DFT results

[DFT-PBEsol] Rb2SiH6 (Fm-3m), on the lattice of Cs2SiH6: calculated Eg = 1.77 eV
[DD-RSH-CAM] Cs2RbScF6 (Fm-3m), on the lattice of Cs2RbAlF6: calculated Eg = 13.10 eV
[DFT-PBEsol] Mo, +1.6% (111) biaxial strain, out-of-plane dimension fixed: calculated Eg = 0.00 eV [measured: unstrained Mo (Im-3m): band gap = 0 eV (a metal, no gap)]
[LDA (VWN)] tetragonal BeO (P4_2/mnm): calculated Eg = 7.14 eV [measured: BeO (P63mc): band gap = 10.6 eV]
[GW (G₀W₀@HSE06)] Zr3N4 (R-3m), +1.6% biaxial strain in the (0001) plane, other dimensions held: calculated Eg = 1.81 eV [measured: unstrained Zr3N4 (cubic Th3P4 type, I-43d): band gap = 1.6 eV (direct; spectroscopy combined with theory, soft X-ray spectroscopy)]
[DFT-HSE06] tetragonal AuKS2 (P4/mbm): calculated Eg = 2.15 eV
[DFT-HSE06] cubic Sc4O (Pm-3m): calculated Eg = 0.00 eV
[DFT-HSE06] trigonal SnPb2S2Te (P-3m1), at p = 4 GPa: calculated Eg = 0.30 eV
[AK13] monoclinic InCdAgSe3 (Cm): calculated Eg = 0.92 eV
[DFT-HSE06] hexagonal Al3Ir2Y (P6/mmm): calculated Eg = 0.00 eV
[PBEsol+U] triclinic CoZnP2O7 (P1): calculated Eg = 3.39 eV
[DFT-r2SCAN] CuAu-ordered Ga0.5Al0.5N, at p = 5 GPa: calculated Eg = 3.54 eV
[DFT-PBEsol] tetragonal SnCu4 (I4/m), (001)-plane biaxial strain: +0.8%: calculated Eg = 0.00 eV
[DFT-PBEsol] MgTa3C (Pm-3m): calculated Eg = 0.00 eV
[DFT-HSE06] trigonal Cu2PbSrSb2 (P-3m1): calculated Eg = 0.00 eV
[LDA (VWN)] tetragonal NiPdGe (P4/nmm), uniaxial strain ∥ [110]: +1%: calculated Eg = 0.00 eV
[DFT-r2SCAN] orthorhombic Li2KF3 (Immm), +1.6% (010) biaxial strain, out-of-plane dimension fixed: calculated Eg = 8.00 eV
[BEEF-vdW] tetragonal Pd3ScMg2 (P4/mmm): calculated Eg = 0.00 eV
[DFT (LDA)] cinnabar-type HgSe (P3221): calculated Eg = 0.49 eV [measured: HgSe (F-43m): band gap = 0.0 eV (zero-gap material)]
[DFT-HSE06] trigonal ZnBeTe2 (P3m1): calculated Eg = 2.56 eV
[SG4] rhombohedral SnCuAu2 (R3m), (10-10)-plane biaxial strain: -1%: calculated Eg = 0.00 eV
[DFT-HSE06] MgCd2Zn3S6 (P3m1): calculated Eg = 2.58 eV
[DFT-HSE06] orthorhombic ordered InAs0.25Sb0.75 (Pmm2): calculated Eg = 0.21 eV
[DFT-HSE06] CaCuAl (I4/mmm): calculated Eg = 0.00 eV
[DFT-HSE06] hexagonal AuPdBa2P2 (P-6m2), at p = 2 GPa: calculated Eg = 0.00 eV
[HLE17] tetragonal Mg3BeS4 (I-42m): calculated Eg = 4.80 eV
[TPSSh] RbLiCdS2 (P3m1): calculated Eg = 2.44 eV
[r²SCAN+D3(BJ)] rhombohedral GeSbSe3 (R-3): calculated Eg = 0.34 eV
[vdW-DF-cx] cubic LaCd2Ca (Fm-3m): calculated Eg = 0.00 eV
[sX-LDA] anatase (TiO2): calculated Eg = 3.66 eV [measured: band gap = 3.3 eV (anatase, powder, UV-vis diffuse reflectance)]
[vdW-DF2] trigonal VZrBr6 (P-31m), at p = 1.5 GPa: calculated Eg = 0.59 eV
[M11-L] monoclinic Na2H2ClF3 (Pm), (001)-plane biaxial strain: +3%: calculated Eg = 4.02 eV